RuNiCuGa [F-43m] by rVV10 -> elastic constant C44 100.7 GPa, Poisson's ratio (Hill average) 0.356
Au2SbCuIn2 [P-4m2] by SevenNet-l3i5 (machine-learned potential) -> elastic constant C44 1.91 GPa, Poisson's ratio (Hill average) 0.477
KCdI2Br [P4/mmm] by PET-MAD-S 1.6 (machine-learned potential) -> elastic constant C44 9.11 GPa, Poisson's ratio (Hill average) 0.296, longitudinal speed of sound in a polycrystal 3.000 km/s, transverse speed of sound in a polycrystal 1.614 km/s, elastic Debye temperature 159.0 K
ordered Mg0.8Cd0.2O [I4/m] by PET-MAD-S 1.6 (machine-learned potential) -> elastic constant C44 117.5 GPa, Poisson's ratio (Hill average) 0.223, longitudinal speed of sound in a polycrystal 7.849 km/s, transverse speed of sound in a polycrystal 4.689 km/s, elastic Debye temperature 713.8 K
TaPt6Si4 [P-6m2] by PET-OMat-S (machine-learned potential) -> elastic constant C44 47.43 GPa, Poisson's ratio (Hill average) 0.401, longitudinal speed of sound in a polycrystal 4.145 km/s, transverse speed of sound in a polycrystal 1.688 km/s, elastic Debye temperature 228.6 K
Nb3C2 [R3m] by PET-OMAD-S (machine-learned potential) -> elastic constant C44 9.23 GPa, Poisson's ratio (Hill average) 0.405, longitudinal speed of sound in a polycrystal 5.779 km/s, transverse speed of sound in a polycrystal 2.307 km/s, elastic Debye temperature 332.8 K
CdHgZnTe3 [P3m1] by PBEsol -> elastic constant C44 14.09 GPa, Poisson's ratio (Hill average) 0.340, longitudinal speed of sound in a polycrystal 3.160 km/s, transverse speed of sound in a polycrystal 1.554 km/s, elastic Debye temperature 163.2 K
Cu2TlAlS4 [I-4] by SevenNet-l3i5 (machine-learned potential) -> elastic constant C44 29.78 GPa, highest zone-centre vibration of the computed cell 394.6 cm⁻¹, Poisson's ratio (Hill average) 0.354, longitudinal speed of sound in a polycrystal 4.490 km/s, transverse speed of sound in a polycrystal 2.133 km/s, elastic Debye temperature 260.1 K
K4CdAs2 [R-3m] by PET-OMAD-S (machine-learned potential) -> elastic constant C44 4.66 GPa, Poisson's ratio (Hill average) 0.293, longitudinal speed of sound in a polycrystal 3.038 km/s, transverse speed of sound in a polycrystal 1.645 km/s, elastic Debye temperature 163.4 K
HgHfF6 [R-3] by SevenNet-0+D3(BJ) (machine-learned potential) (remark: doubtful: it relaxed to a cell whose proportions differ from the given one's by over 8%) -> elastic constant C44 17.24 GPa, Poisson's ratio (Hill average) 0.244, longitudinal speed of sound in a polycrystal 2.149 km/s, transverse speed of sound in a polycrystal 1.250 km/s, elastic Debye temperature 163.1 K
ordered Mg0.75Zn0.25Au [P4/mmm] by PET-MAD-S 1.6 (machine-learned potential) -> elastic constant C44 48.96 GPa, Poisson's ratio (Hill average) 0.352, longitudinal speed of sound in a polycrystal 3.212 km/s, transverse speed of sound in a polycrystal 1.535 km/s, elastic Debye temperature 199.4 K
Nb3CoAl3Ge2 [P-62m] by MACE-MPA-0 (machine-learned potential) -> elastic constant C44 102.9 GPa, Poisson's ratio (Hill average) 0.352, longitudinal speed of sound in a polycrystal 6.465 km/s, transverse speed of sound in a polycrystal 3.093 km/s, elastic Debye temperature 416.7 K
Ca8CdPd3 [P422] by MACE-MPA-0 (machine-learned potential) -> elastic constant C44 12.42 GPa, Poisson's ratio (Hill average) 0.297, longitudinal speed of sound in a polycrystal 3.788 km/s, transverse speed of sound in a polycrystal 2.034 km/s, elastic Debye temperature 218.7 K
InAlBSb3 [P3m1] by MACE-MPA-0 (machine-learned potential) -> elastic constant C44 19.16 GPa, Poisson's ratio (Hill average) 0.333, Vickers hardness (empirical estimate) 3.042 GPa, longitudinal speed of sound in a polycrystal 3.958 km/s, transverse speed of sound in a polycrystal 1.981 km/s, elastic Debye temperature 218.1 K
VSnS2Se2 [P-3m1] by HSE06+D3(BJ) -> elastic constant C44 17.00 GPa, largest spin moment on one atom 1.306 μB, Poisson's ratio (Hill average) 0.314
ordered HgS0.4Se0.4Te0.2 [I-4m2] by Stillinger-Weber (force field) -> elastic constant C44 23.22 GPa, Poisson's ratio (Hill average) 0.348, longitudinal speed of sound in a polycrystal 3.120 km/s, transverse speed of sound in a polycrystal 1.506 km/s, elastic Debye temperature 166.3 K
tellurium (Te) [P3121] by PET-OMAD-S (machine-learned potential) -> elastic constant C44 45.63 GPa, Poisson's ratio (Hill average) 0.187, longitudinal speed of sound in a polycrystal 3.207 km/s, transverse speed of sound in a polycrystal 1.990 km/s, elastic Debye temperature 206.1 K [expt.: C44 = 32.7 GPa (trigonal, single crystal, 298 K), Poisson's ratio = 0.33 (hexagonal), longitudinal speed of sound = 2610 m/s (hexagonal, 293 K), transverse speed of sound = 1.41 km/s (polycrystal, 98% dense, ultrasonic pulse-echo), Debye temperature = 153 K (trigonal)]
IrPd5As [P4/mmm] by SevenNet-0 (machine-learned potential) -> elastic constant C44 61.73 GPa, Poisson's ratio (Hill average) 0.384, longitudinal speed of sound in a polycrystal 4.621 km/s, transverse speed of sound in a polycrystal 2.005 km/s, elastic Debye temperature 267.8 K
BaCuZnSn [R3m] by SevenNet-0 (machine-learned potential) -> elastic constant C44 12.60 GPa, Poisson's ratio (Hill average) 0.396, longitudinal speed of sound in a polycrystal 3.018 km/s, transverse speed of sound in a polycrystal 1.254 km/s, elastic Debye temperature 142.3 K
Ag2SnCdCl6 [R3] by MACE-MPA-0 (machine-learned potential) -> elastic constant C44 4.65 GPa, Poisson's ratio (Hill average) 0.427, longitudinal speed of sound in a polycrystal 3.317 km/s, transverse speed of sound in a polycrystal 1.181 km/s, elastic Debye temperature 133.7 K
Ti5AlC2 [P-6m2] by PET-OMAD-S (machine-learned potential) -> elastic constant C44 63.24 GPa, Poisson's ratio (Hill average) 0.244, longitudinal speed of sound in a polycrystal 7.268 km/s, transverse speed of sound in a polycrystal 4.228 km/s, elastic Debye temperature 583.1 K
Al3B4N7 [R3m] by PET-OMat-S (machine-learned potential) -> elastic constant C44 142.0 GPa, Poisson's ratio (Hill average) 0.234, Vickers hardness (empirical estimate) 25.05 GPa, longitudinal speed of sound in a polycrystal 12.02 km/s, transverse speed of sound in a polycrystal 7.085 km/s, elastic Debye temperature 1170 K
Sr2HfS4 [I4/mmm] by PET-OMat-S (machine-learned potential) -> elastic constant C44 22.18 GPa, Poisson's ratio (Hill average) 0.296, longitudinal speed of sound in a polycrystal 4.757 km/s, transverse speed of sound in a polycrystal 2.559 km/s, elastic Debye temperature 286.9 K
La2SSeH2 [P-3m1] by MACE-MPA-0+D3(BJ) (machine-learned potential) -> elastic constant C44 54.39 GPa, Poisson's ratio (Hill average) 0.234, longitudinal speed of sound in a polycrystal 5.031 km/s, transverse speed of sound in a polycrystal 2.966 km/s, elastic Debye temperature 371.3 K